HSE06 predicts that HfZr2TiO8 (space group I-42m) (under biaxial strain of -3% in the (110) plane) has a computed band gap of 5.10 eV.
PBE gives Pb2SnNbO6 (space group P4/mmm) (at 12 GPa) a volume of 13.3 Å³/atom.
LDA predicts that tetragonal ZnV2O4 has a magnetic moment of 0.00 μB/atom.
PBE+U predicts that MnCo7O12 (space group P-1) has a volume of 9.0 Å³/atom.
r2SCAN+D3(BJ)-ATM gives Al2PAs (space group Pmn21) a volume of 21.5 Å³/atom.
PET-MAD-S 1.6 (machine-learned potential) gives Ge3SnSe2Te2 (space group Pmmm) (remark: without LO-TO splitting) a highest zone-center phonon of 158 cm-1.
PBE gives Cs2Se5 (space group P2_12_12_1) a computed smallest direct gap of 1.124 eV.
r²SCAN gives a free-standing 2D crystal of ZrPtS2Se2 (remark: doubtful) an ionization potential of 5.76 eV.
In the lab, Li3GaN2 (Ia-3) shows a volume of 9.20 Å³/atom (diffraction). PBE gives Li3GaN2 (space group I4_1/amd) a volume of 12.0 Å³/atom.
Measurements on unstrained HgO (Pnma) find a band gap of 2.2 eV. PBEsol+D3(BJ) predicts that hexagonal HgO (under biaxial strain of +0.75% in the (0001) plane) has a computed band gap of 1.20 eV.
PET-OMat-S (machine-learned potential) gives Zr2Al (space group I4/mcm) (under biaxial strain of -0.8% in the (001) plane) an energy relative to the unstrained cell of 0.927 meV/atom and a mean in-plane stress, positive in tension of -0.864 GPa.
PBEsol gives K2Sn2Se5 (space group C2/c) (under biaxial strain of -1% in the (010) plane) a volume of 29.6 Å³/atom.
rev-vdW-DF2 gives CsGaO2 (space group P4/mmm) a density of states within about 0.2 eV of the Fermi level of 0.217 states/eV per atom and a mean Fermi velocity of 3.039 10⁵ m/s.
r2SCAN+rVV10 predicts that a free-standing 2D crystal of GeSe (biaxial strain ε∥ = +0.75%) has an ionization potential of 4.77 eV.
PBE predicts that Pb2FeBiO6 (space group P4/mmm) (remark: doubtful) has a density of states within about 0.2 eV of the Fermi level of 0.181 states/eV per atom and a spin polarisation near the Fermi level of -9.11 %.
PBE predicts that Na2H2AsCl (space group Pm) has a formation energy of -0.59 eV/atom.
PBEsol gives Cd6S4SeTe (space group P3m1) (remark: without LO-TO splitting) a highest zone-center phonon of 289 cm-1.
MACE-MPA-0 (machine-learned potential) predicts that ordered Hf0.5Ti0.5O2 (space group P2_12_12) has a volume of 11.5 Å³/atom.
PBEsol gives GaAlO3 (space group R3c) (+0.5% [1-100] uniaxial strain) a mean transverse strain of -0.137 %.
PBE+D3(BJ) predicts that ordered WSe1.25Te0.75 (space group P3m1) (-1.5% [1-100] uniaxial strain) has a computed smallest direct gap of 0.673 eV.
PBE+rVV10L gives Mo2S2SeTe (space group P3m1) (under biaxial strain of +1% in the (0001) plane, other dimensions fixed) a hole mass (harmonic mean over directions) of 1.016 m_e, an energy relative to the unstrained cell of 2.656 meV/atom and a mean in-plane stress, positive in tension of 2.116 GPa.
PBE+U gives Co2Sn3O8 (space group R-3m) a volume of 13.3 Å³/atom.
PBE+D3(BJ) gives In2B4N5As (space group P3m1) a computed band gap of 0.00 eV.
PET-OMAD-S+D3(BJ) (machine-learned potential) predicts that Cd2AsCl (space group P3m1) (under biaxial strain of +2.4% in the (0001) plane) (remark: doubtful: it relaxed to a cell whose proportions differ from the given one's by over 8%) has a volume of 24.6 Å³/atom.